First-principles data

rev-vdW-DF2 run on TlGaSeTe [Cm] (remark: doubtful: the gap is so narrow that the bands may be crossed or inverted) finished: calculated bandgap = 0.10 eV
B3LYP run on α-CsPbI3 [Pm-3m] finished: calculated bandgap = 2.37 eV
revPBE run on Ba2SnTiO6 [Pmm2] finished: calculated bandgap = 1.75 eV
PBEsol run on In3Ga2Sb5 [R3m], -0.75% biaxial strain in the (0001) plane finished: calculated bandgap = 0.00 eV
PBEsol run on KO4Br [I41/a] finished: calculated bandgap = 3.02 eV
LAK run on Hf2Mo2CN3 [P-6m2] finished: calculated bandgap = 0.00 eV
LDA run on 2H-tin disulfide [P-3m1] finished: calculated bandgap = 1.03 eV; vs experiment: band gap = 2.17 eV
optB88-vdW run on fcc La [Fm-3m] finished: calculated bandgap = 0.00 eV; vs experiment: band gap = 0 eV (a metal, no gap)
SCAN run on ordered Hf0.5Zr0.5O2 [Pban] finished: calculated bandgap = 4.77 eV
PBEsol run on Sc4AlGaN6 [P4/nmm], -0.75% biaxial strain in the (100) plane (remark: doubtful: the gap is so narrow that the bands may be crossed or inverted) finished: calculated bandgap = 0.13 eV
PBE run on MgPbSe2 [P4mm], under 2 GPa finished: calculated bandgap = 0.00 eV
HSE06@PBE run on B2NP [P3m1], +2% biaxial strain in the (11-20) plane finished: calculated bandgap = 1.17 eV
HSE06 run on Al2AsSb [R3m] finished: calculated bandgap = 1.10 eV
HSE06@PBE run on KAu3S2 [C2/m], on the lattice of RbAu3S2 finished: calculated bandgap = 2.10 eV
RPBE run on chromium tantalate (CrTaO4) [Cmmm], in the CrVO4 lattice finished: calculated bandgap = 0.00 eV; vs experiment: unstrained CrTaO4 (alloy, P42/mnm): band gap = 2.82 eV (UV-vis diffuse reflectance)
PBEsol run on KPb2 [Fd-3m] finished: calculated bandgap = 0.00 eV
r2SCAN run on Cs3MgBr5 [I4/mcm] finished: calculated bandgap = 4.57 eV
r2SCAN run on Zr2AuCuSi4 [P-4m2] finished: calculated bandgap = 0.00 eV
PBEsol run on sphalerite (zinc sulfide) finished: calculated bandgap = 2.21 eV; vs experiment: band gap = 3.7 eV (sphalerite, 0 K)
PBEsol run on rubidium niobate (RbNbO3) [Pm], in the KNbO3 lattice finished: calculated bandgap = 1.89 eV
PBEsol run on BaCaGa4O8 [Imm2], under biaxial strain of -1% in the (001) plane finished: calculated bandgap = 3.11 eV
MS2 run on YGaS3 [R3c], at 0.5 GPa finished: calculated bandgap = 2.39 eV
SCAN run on MnFeBi [P-62m] finished: calculated bandgap = 0.00 eV
PBE+D4 run on PbFCl-type BaFCl finished: calculated bandgap = 5.45 eV
HSE06@PBE run on BP, sheet finished: calculated bandgap = 1.37 eV
r2SCAN run on Ni3CuIn2 [P-6m2], under 12 GPa finished: calculated bandgap = 0.00 eV
r2SCAN run on copper(I) sulfide (Cu2S) [Pn-3m] finished: calculated bandgap = 1.69 eV; vs experiment: Cu2S (phase not stated): band gap = 1.2 eV
rev-vdW-DF2 run on ordered GeSe0.75Te0.25 [Pm], -3.6% biaxial strain parallel to (001), zero out-of-plane strain finished: calculated bandgap = 0.00 eV
HSE06@PBE run on paraelectric LiNbO3 [R-3c], -3% biaxial strain in the (0001) plane finished: calculated bandgap = 4.66 eV; vs experiment: unstrained LiNbO3 (R3c): band gap = 4.0 eV (approximate value)
HSE06@PBE run on silver(III) oxide (Ag2O3) [Fdd2], +0.8% strain applied along the [001] axis finished: calculated bandgap = 1.69 eV
PBEsol run on TiCuAl2 [R3m] finished: calculated bandgap = 0.00 eV
PBE run on TlGaBi2 [P3m1], in the InGaBi2 lattice finished: calculated bandgap = 0.00 eV